Q: What does r²SCAN+rVV10 give for Ca1 Ir1 O3 in Cmcm?
A: The volume is 11.2 Å³/atom.
Experimentally, it has a volume of 11.31 Å³/atom (205 K, diffraction).

Q: What does r2SCAN give for Ni1 P1 Ta4 in P4/mcc?
A: The formation energy is -0.50 eV/atom.

Task: estimate the r2SCAN result for Li7Rh in Fm-3m.
Answer: volume 15.6 Å³/atom

Q: What does r²SCAN+U give for LaMn2AsF4 in P3m1?
A: The net magnetic moment is 0.00 μB/atom.

Task: estimate the PBE result for Fe3 Lu2 Si1 in P63/mmc.
Answer: calculated band gap 0.00 eV

Task: estimate the PBE result for Li1 Os1 Si1 Ti1 in F-43m.
Answer: volume 13.4 Å³/atom

Q: What does HSEsol give for Ag1 Al1 Ge1 Te4 in I-4?
A: The calculated band gap is 1.08 eV.

Task: estimate the PBE result for Cr1 Fe1 Ga1 O6 in I212121.
Answer: largest atomic moment 3.25 μB, magnetisation 0.00 T and lead of parallel spins over the best other order -23.5 meV per magnetic atom

Task: estimate the r2SCAN result for Ag1 Ba1 C3 N3 in P21/m.
Answer: volume 20.7 Å³/atom

Task: estimate the r2SCAN result for Al4 Os3 Ru2 Ti1 in R-3m.
Answer: net magnetic moment 0.00 μB/atom

Q: What does r²SCAN+U give for Li3 Mn2 Ni1 O6 in C2?
A: The formation energy is -2.01 eV/atom.

Q: What does PBE give for Fe1 Ni1 O4 Rb2 in I-4?
A: The formation energy is -1.27 eV/atom.

Q: What does r²SCAN+rVV10 give for Br9 Cs3 Y2 in P-3m1?
A: The volume is 36.3 Å³/atom.
Measurements on Br9 Cs3 Y2 (R-3c) find a volume of 37.16 Å³/atom (diffraction).

Task: estimate the r²SCAN+U result for olivine Co2SiO4.
Answer: volume 10.6 Å³/atom
In the lab, it shows a volume of 10.56 Å³/atom (diffraction).

Q: What does PBE give for Fe1 Mn1 Mo1 O6 in I212121?
A: The volume is 37.7 Å³/atom.

Task: estimate the r²SCAN+rVV10 result for rhombohedral perovskite CsGeCl3 (gap: G0W0, wavelength: 589, thickness: 500).
Answer: calculated Kane energy of the transition across the least direct gap 5.56 eV

Task: estimate the r2SCAN result for O28 Rb6 V11 in P1 (remark: the magnetic order is undecided).
Answer: net magnetic moment 0.11 μB/atom

Task: estimate the r²SCAN with spin-orbit coupling result for As2 Ge1 Te4 in R-3m.
Answer: band gap by r2SCAN with spin-orbit coupling 0.04 eV

Q: What does HSE06 give for Li1 Mn1 O4 P1 in Pnma?
A: The volume is 10.8 Å³/atom.
Experiment gives it a volume of 10.81 Å³/atom (diffraction).

Task: estimate the r2SCAN result for B2 ReAl(110) surface (remark: perhaps lowered by a distortion).
Answer: surface energy 1.95 J/m2

Q: What does HSE06 give for Cl2 Cr2 O1 in Fddd?
A: The formation energy is -1.68 eV/atom.

Q: What does r2SCAN give for Cs2NaYbCl6 in Fm-3m?
A: The largest atomic moment is 0.89 μB, the magnetisation is 0.00 T and the lead of parallel spins over the best other order is -1 meV per magnetic atom.

Task: estimate the r2SCAN result for La6Ir2Al in Immm.
Answer: formation energy -0.56 eV/atom

Task: estimate the r²SCAN+rVV10 result for Ba1 Pd1 Te2 in Cmcm.
Answer: calculated band gap 0.00 eV